DFT results

Crystal	Space group	System	experimental value	Functional	Result
ordered Ta₀.₅Nb₀.₅Al₃	Cmmm	-	-	DFT (r2SCAN)	formation energy per atom -0.43 eV/atom
Ga₃InBAs₅	R3m	external pressure of 4 GPa	-	DFT (r2SCAN)	lattice parameter along the a axis 3.886 Å; c-axis lattice parameter 48.25 Å; mass per unit volume 5.602 g/cm³; ⟨dNN⟩ 2.329 Å; shortest Ga nearest-neighbour distance 2.388 Å; longest Ga–X distance (X = first-shell neighbor) 2.412 Å
Ag₅Si₃	C2/m	-	-	DFT (r2SCAN)	mass per unit volume 7.476 g/cm³; ⟨dNN⟩ 2.567 Å; lattice parameter along the a axis 13.16 Å; unit-cell edge length b 2.767 Å; c-axis lattice parameter 7.976 Å; cell angle beta (conventional cell) 107.5 degrees
CdLi₂STe	P3m1	-	-	WC	effective mass of electrons 0.16 m_0
C₂H₃N	P2₁/c	external pressure of 1.5 GPa	C2H3N (P21/c) at ambient pressure: volume = 9.72 Å³/atom (293 K, diffraction)	r2SCAN+D3(BJ)	volume per atom 8.8 A^3/atom
GaInSc₂N₄	Ima2	-	-	hybrid DFT (HSE06)	calculated bandgap 2.94 eV
As	R-3m	-	As (Cmce): volume = 22.13 Å³/atom (diffraction)	rev-vdW-DF2	volume per atom 23.5 A^3/atom
Ti₃Se	Cmcm	-	-	HISS	average DOS within approximately ±0.2 eV of the Fermi level 0.328 states/eV per atom
Tl₂IrSbO₈	Cmmm	-	-	DFT (PBEsol)	net spin moment 0.10 μB/atom
Pd12Ag3Sn	P4/mmm	-	-	MACE-MPA-0 (machine-learned potential)	formation energy per atom -0.14 eV/atom
CoAu2In	Pmmm	-	-	DFT (PBEsol)	mass per unit volume 14.77 g/cm³; ⟨dNN⟩ 2.797 Å; lattice parameter along the a axis 3.952 Å; unit-cell edge length b 3.958 Å; c-axis lattice parameter 4.080 Å; average of the 12 shortest interatomic distances from the Co site 2.826 Å
PtNiCo₂Mo₄	Pmm2	-	-	DFT (r2SCAN)	mass per unit volume 11.71 g/cm³; ⟨dNN⟩ 2.609 Å; lattice parameter along the a axis 2.659 Å; unit-cell edge length b 4.293 Å; c-axis lattice parameter 18.77 Å; average of the 12 shortest interatomic distances from the Pt site 2.703 Å